{"compound": "SrCu2S2", "space_group": "I4/mmm", "method": "PET-OMat-S (machine-learned potential)", "incompressibility [GPa]": 75}
{"compound": "zirconium nitride", "space_group": "P-6m2", "observed": "ZrN (Fm-3m): bulk modulus 216 GPa (single crystal, from measured single-crystal elastic constants)", "method": "GGA-PBE", "incompressibility [GPa]": 223}
{"compound": "chromium manganese phosphide (CrMnP2)", "space_group": "P-3m1", "method": "PET-OMat-S (machine-learned potential)", "incompressibility [GPa]": 153}
{"compound": "strontium tin lead oxide (Sr6SnPbO2)", "space_group": "Fm-3m", "system": "lattice fixed to that of Ca6SnPbO2", "method": "SevenNet-0 (machine-learned potential)", "incompressibility [GPa]": 112}
{"compound": "Cu3Au-type Ir3Nb", "system": "at 7.5 GPa", "method": "PET-OMat-S (machine-learned potential)", "incompressibility [GPa]": 340}
{"compound": "IrCo3Si8", "space_group": "Cmmm", "method": "SevenNet-0 (machine-learned potential)", "incompressibility [GPa]": 162}
{"compound": "In3P2Sb", "space_group": "P3m1", "method": "GGA-PBE", "incompressibility [GPa]": 49}
{"compound": "scandium indium gallium nitride (Sc3InGa2N6)", "space_group": "P3m1", "method": "PET-OMat-S+D3(BJ) (machine-learned potential)", "incompressibility [GPa]": 200}